Calculations on Sc₃Li₁₀TeBr₁₇ (space group P1) with r2SCAN yield a mean atomic volume of 24.9 Å3/atom.
Calculations on Ba2CdSe3 (space group Pnma) with r2SCAN yield a mean atomic volume of 31.7 Å3/atom. Experiment gives it a volume of 30.79 Å³/atom (diffraction).
With r2SCAN, we obtain for Sr3O2(CN2) (space group P-3m1) a mean atomic volume of 16.9 Å3/atom.
Calculations on HfTiPd4Pt2 (space group I4/mmm) with r2SCAN yield a mean atomic volume of 15.4 Å3/atom.
With r2SCAN, we obtain for Pb₂BO₃Br (space group P321) a mean atomic volume of 20.9 Å3/atom.
With PBEsol, we obtain for Pd₄H₃ (space group R3̄m) a mean atomic volume of 9.4 Å3/atom.
Calculations on ordered Hg₀.₅Zn₀.₅Cl₂ (space group I4̄) with r2SCAN+rVV10 yield a mean atomic volume of 26.2 Å3/atom.
Calculations on Y4Rh9Ge5 (space group R-3m) with r2SCAN yield a mean atomic volume of 17.0 Å3/atom.
With r2SCAN, we obtain for Al₁₆Pt₇Li₆ (space group Fm3̄m) a mean atomic volume of 15.6 Å3/atom.
Calculations on CsAuS (space group Cmcm) with HSE06 yield a mean atomic volume of 35.3 Å3/atom.
Calculations on Na2AlBS4 (space group C2/c) with r2SCAN+rVV10 yield a mean atomic volume of 18.9 Å3/atom.
With r2SCAN+rVV10, we obtain for Pt3Bi2 (space group R-3m) a mean atomic volume of 21.1 Å3/atom.
Calculations on InRh₂Tb (space group Fm3̄m) with r2SCAN yield a mean atomic volume of 18.0 Å3/atom.
With r2SCAN+rVV10, we obtain for Bi₂CuCa (space group P4/nmm) a mean atomic volume of 25.3 Å3/atom.
With r2SCAN, we obtain for TaCeN₃ (space group P4mm) a mean atomic volume of 14.2 Å3/atom.
With r2SCAN+rVV10, we obtain for AuAgBr₄ (space group P4̄2c) a mean atomic volume of 30.7 Å3/atom.
With r2SCAN, we obtain for TiNbSbO6 (space group C2) a mean atomic volume of 12.3 Å3/atom.
With r2SCAN+rVV10, we obtain for Nb₃CuO₈ (space group P2₁/c) a mean atomic volume of 11.4 Å3/atom. As measured, it has a volume of 11.67 Å³/atom (diffraction).
With r2SCAN, we obtain for magnesite (MgCO3) (space group R-3c) a mean atomic volume of 9.3 Å3/atom. In experiments on it, the volume is 9.32 Å³/atom (diffraction).
With PBEsol, we obtain for Nowotny–Juza CdLiP a mean atomic volume of 18.3 Å3/atom.
Calculations on TiCu₄S₄ (space group I4̄2m) with r2SCAN yield a mean atomic volume of 17.2 Å3/atom.
Calculations on MgAgLiTe₂ (space group Pmc2₁) with r2SCAN+rVV10 yield a mean atomic volume of 26.8 Å3/atom.
Calculations on Ti₂PbBaO₆ (space group I4mm) (nonmagnetic calculation) with r2SCAN yield a mean atomic volume of 13.0 Å3/atom.
Calculations on NiSi4 (space group R-3m) (no spin) with r2SCAN yield a mean atomic volume of 16.6 Å3/atom.